First-principles data

PBEsol gives MgLa3S (space group Pmmm, no. 47) (remark: without LO-TO splitting) a top optical phonon of 335 cm-1.
SevenNet-0 (machine-learned potential) predicts that PbCoF4 (space group C2/m) (remark: without LO-TO splitting) has a top optical phonon of 385 cm-1.
rev-vdW-DF2 predicts that SrAlGeH (space group P3m1, no. 156) (+2% isotropic strain within the (10-10) plane) (remark: without LO-TO splitting) has a top optical phonon of 1192 cm-1. Experimentally, unstrained SrAlGeH (P3m1) has a highest zone-centre phonon of 1250 cm⁻¹ (powder, infrared and inelastic neutron scattering).
PBEsol predicts that WZnGa2 (space group I-4m2, no. 119) (remark: without LO-TO splitting) has a top optical phonon of 240 cm-1.
SevenNet-l3i5 (machine-learned potential) gives Y2ScAlO6 (space group R-3, no. 148) (+0.8% uniaxial strain parallel to [0001]) (remark: without LO-TO splitting) a top optical phonon of 683 cm-1.
PBEsol predicts that CsRbNaYCl6 (space group F-43m, no. 216) (-2.4% isotropic strain within the (001) plane) (remark: without LO-TO splitting) has a top optical phonon of 306 cm-1.
PET-OMat-S (machine-learned potential) predicts that YAgAl (space group Pnma, no. 62) (remark: without LO-TO splitting) has a top optical phonon of 273 cm-1.
PET-MAD-S 1.6 (machine-learned potential) gives Ca4ZnS5 (space group R-3m) (remark: without LO-TO splitting) a top optical phonon of 372 cm-1.
MACE-MPA-0 (machine-learned potential) predicts that InGa6P7 (space group R3m) (remark: without LO-TO splitting) has a top optical phonon of 365 cm-1.
PET-OMat-S (machine-learned potential) predicts that Sr2Rh2GeSi (space group P4mm, no. 99) (remark: without LO-TO splitting) has a top optical phonon of 338 cm-1.
EAM (force field) gives Fe2Co2Pt5Au3 (space group Cm, no. 8) (remark: without LO-TO splitting) a top optical phonon of 212 cm-1.
PET-OMat-S (machine-learned potential) predicts that HfMnC (space group P-62m, no. 189) (remark: without LO-TO splitting) has a top optical phonon of 504 cm-1.
EAM (force field) predicts that Ta3Pd2 (space group I4/mmm, no. 139) (remark: without LO-TO splitting) has a top optical phonon of 160 cm-1.
optPBE-vdW gives ZnAl2HfN4 (space group I-42m) (remark: without LO-TO splitting) a top optical phonon of 732 cm-1.
r2SCAN gives MgZn3Se4 (space group P-43m, no. 215) (remark: without LO-TO splitting) a top optical phonon of 303 cm-1.
PBEsol predicts that Li2HfF6 (lithium hexafluorohafnate) (space group P-31m, no. 162) (at 9 gigapascals) (remark: without LO-TO splitting) has a top optical phonon of 625 cm-1.
SevenNet-l3i5 (machine-learned potential) predicts that NbPbAs (space group P4/nmm) (remark: without LO-TO splitting) has a top optical phonon of 228 cm-1.
r2SCAN predicts that AlSb (aluminum antimonide) (space group Cmcm, no. 63) (remark: doubtful: it relaxed to a cell whose proportions differ from the given one's by over 8%; without LO-TO splitting) has a top optical phonon of 257 cm-1. As measured, AlSb (F-43m) has a highest zone-centre phonon of 319 cm⁻¹ (infrared reststrahlen reflectivity).
r2SCAN gives Co4Pt5Cu (space group P4/mmm) (remark: without LO-TO splitting) a top optical phonon of 262 cm-1.
HSE06 predicts that TaNbInC (space group P-3m1, no. 164) (remark: without LO-TO splitting) has a top optical phonon of 677 cm-1.
PET-OMAD-S (machine-learned potential) predicts that GaB3P2Sb2 (space group Amm2, no. 38) (remark: without LO-TO splitting) has a top optical phonon of 662 cm-1.
MACE-MPA-0 (machine-learned potential) gives BaGa2SnO6 (space group P4/mmm, no. 123) (remark: without LO-TO splitting) a top optical phonon of 678 cm-1.
PBEsol gives RbNaPb2Sb2 (space group P3m1, no. 156) (remark: without LO-TO splitting) a top optical phonon of 147 cm-1.
PET-OMat-S (machine-learned potential) gives MoNiAg2Al6 (space group Amm2, no. 38) (remark: without LO-TO splitting) a top optical phonon of 336 cm-1.